Calculated properties

Task: estimate the DFT (LDA) result for TiMoAu (P4/nmm) (on the lattice of TiNbAu).
Answer: mean density of states in a window of roughly ±0.2 eV centred on EF 0.589 states/eV per atom

Task: estimate the PET-OMat-S (machine-learned potential) result for orthorhombic LaWO4 (Cmmm, no. 65).
Answer: min. optical phonon freq. at Γ (imag. as negative) 70.47 1/cm

Task: estimate the DFT-PBEsol result for orthorhombic MnPd2PtO6 (Cmmm, no. 65) ((001) biaxial strain, ε = -0.75%).
Answer: calculated band gap Eg 0.00 eV

Q: What does DFT-PBEsol give for NiWO4 (P2/c) (-2% biaxial strain in the (001) plane) (remark: not the ground state)?
A: The largest local spin magnetic moment μ_spin is 1.506 μ_B, the strain energy is 7.994 meV/atom and the average in-plane stress (tensile positive) is -6.301 GPa.
When unstrained NiWO4 (P2/c) is measured, the ordered moment is 2.25 μB (single crystal, for Ni, single-crystal neutron diffraction).